First-principles data

Formula & Symmetry & Case & expt. & Method & Result \\
\hline
InNaS$_{2}$ & R-3m, No. 166 & T = 300 K & - & DFT-r2SCAN & a-axis lattice thermal conductivity 3.4 W m⁻¹ K⁻¹; LTC along the b-axis 3.4 W m⁻¹ K⁻¹; lattice thermal conductivity along [001] 1.9 W m⁻¹ K⁻¹ \\
ordered Cd$_{0.5}$Zn$_{0.5}$Te & I-42d, No. 122 & T = 300 K & Cd0.5Zn0.5Te (alloy, F-43m): thermal conductivity 2.473 W/(m K) (295 K, photopyroelectric diffusivity and effusivity) & r2SCAN+rVV10 & phonon thermal conductivity 5.3 W m⁻¹ K⁻¹; isotope-pure lattice thermal conductivity (LTC) 5.4 W m⁻¹ K⁻¹; κ$_{L}$ at 100 nm grain size 2.4 W m⁻¹ K⁻¹; thermal diffusivity due to phonons 4.1 mm²/s; heat capacity at constant volume (C$_{v}$) 1.29 MJ/(m³ K); heat-capacity-weighted anharmonic linewidth-to-frequency ratio in percent 1.5 \\